[r2SCAN] Au4Cu5Zn (space group C2/m), (100) surface, 13.4 Å film: surface formation energy = 1.28 J m-2
[r2SCAN] YScInAl (space group P4mm): density of states within about 0.4 eV of the Fermi energy = 0.562 states/eV per atom
[WC] CsBaIrH6 (space group F-43m), (110) surface, 11.7 Å film: CBM depth below vacuum = 1.37 eV
[HSE06] BaRu2O8 (space group C2/m), (110) surface, 14.1 Å film (remark: doubtful): calculated VBM–CBM gap = 1.00 eV
[PBEsol] PrAu2Si2 (space group I4/mmm), (100) surface, 8.5 Å film: mean NN distance = 2.572 Å, film thickness measured between the outermost atomic centers = 6.571 Å, minimum distance between any two atoms = 2.339 Å
[HSE06] Mg3Cd3STe5 (space group P3m1): calculated maximum gap around the Fermi energy = 1.444 eV, calculated E_LUMO − E_HOMO = 1.444 eV
[PBEsol] PtZnIn (space group F-43m), (110) surface, 6.5 Å film: surface formation energy = 1.05 J m-2
[PBEsol] A15 Nb3Sn, Fe-for-Sn substitution (Fe_Sn), 1 in 8: a = 5.230 Å, average nearest-neighbor distance at the 12-coordinate dopant site = 2.834 Å, ΔV_atom/V_atom = -1.633 %
[PBEsol] TiW3 (space group Fm-3m), neutral Ti vacancy, 32-atom cell, W-rich: ΔEf = 3.57 eV
[r²SCAN+rVV10] ordered CaPd2Sn0.5Si1.5 (space group P-4m2), As-for-Sn substitution (As_Sn), 1 in 4: density of states within about 0.4 eV of the Fermi energy = 0.447 states/eV per atom
[LAK] PdSi2P3 (space group Imm2): density of states within about 0.4 eV of the Fermi energy = 0.129 states/eV per atom
[r2SCAN] PtCu2Ag3 (space group Cm): cell volume per atom = 15.0 Å3/atom
[r2SCAN] cubic CeO2: cell volume per atom = 13.4 Å3/atom; vs observed: volume 13.18 Å³/atom (298 K, diffraction)
[HSE06] β-ZnP2 (space group P2_1/c), Ni-for-P substitution (Ni_P) (site 3 of 4), 1 in 16 (remark: doubtful: it includes the strain energy of another functional's geometry): ΔE_sub = 2.35 eV
[r²SCAN+D3(BJ)] LiScPdSn (space group F-43m): ΔEf = -0.89 eV per atom
[r2SCAN] rhombohedral Cs4PbBr6: a = 13.83 Å, c-axis lattice parameter = 17.43 Å; vs observed: a = 13.73, c = 17.32 Å (trigonal, hexagonal setting, powder X-ray diffraction)
[LDA] Ti3Ni (space group Pm-3n): density of states within about 0.4 eV of the Fermi energy = 1.349 states/eV per atom
[PBEsol+DMFT] half-Heusler TiNiSb: maximum dynamically screened moment of a d shell in the paramagnetic state = 0.324 μ_B, instantaneous d-shell moment (maximum over sites) = 1.676 μ_B
[MEAM (force field)] CoPd3 (space group R-3m), (11-20) surface, 4.0 Å film: surface formation energy = 1.80 J m-2
[BEEF-vdW] ordered In0.625Ga0.375Se0.625S0.375 (space group P3m1): ΔEf = -0.55 eV per atom
[SevenNet-0 (machine-learned potential)] Hf3RhCo2Al3 (space group P-62m) (remark: without LO-TO splitting): highest Γ-point phonon frequency = 306 cm-1
[HSE06] orthorhombic CuGeO3 (space group Pmma) (remark: not the ground state): calculated maximum gap around the Fermi energy = 3.329 eV, calculated E_LUMO − E_HOMO = 3.329 eV, maximum site-projected spin moment = 0.775 μ_B; vs observed: optical gap 3.5 eV (roughly, at an unstated temperature, from the absorption edge)
[PBEsol] V2W3N5 (space group Cm), neutral O interstitial, 30-atom cell, from the pure elements: ΔEf = 4.84 eV
[PBEsol] ScCoGe, (10-10)-oriented film, about 11 Å thick (on the ordered crystal's own axes), with Ti for the outermost Sc: calculated VBM–CBM gap = 0.00 eV
[r2SCAN] SrS2 (space group C2/c): a = 9.083 Å, b-axis lattice constant = 4.561 Å, c-axis lattice parameter = 8.476 Å
[rev-vdW-DF2] La2GeI2 (space group R-3m), sheet, 2 layers: ionization potential = 5.01 eV
[PBEsol] Ta2AuAl (space group I4/mmm): lowest optical phonon frequency at Γ (imaginary shown as negative) = 99.14 cm-1
[PET-MAD-S 1.6 (machine-learned potential)] Ca3SnSe4 (space group Pm-3m): polycrystalline shear wave velocity = 2.740 km/s, Debye temperature from elastic constants = 303.7 K
[PET-MAD-S 1.6 (machine-learned potential)] Ba2Pt3Zn6 (space group P-62m), (10-10) surface, 20.3 Å film: surface formation energy = 0.69 J m-2
[r2SCAN] Mg6CuGa (space group Amm2), Li-for-Mg substitution (Li_Mg) (site 2 of 4), 1 in 24: a = 4.750 Å, ΔV_atom/V_atom = -0.319 %
[HSE12s] Zr2TiNb2N5 (space group I4mm), (110) surface, 6.6 Å film: calculated VBM–CBM gap = 0.00 eV
[HSE06@PBE] KBe2BO3F2 (space group R32), Rb substituting for K, 1 in 4: calculated maximum gap around the Fermi energy = 8.106 eV, calculated E_LUMO − E_HOMO = 8.106 eV; vs observed: undoped KBe2BO3F2 (R32): optical gap 8.43 eV (UV absorption edge)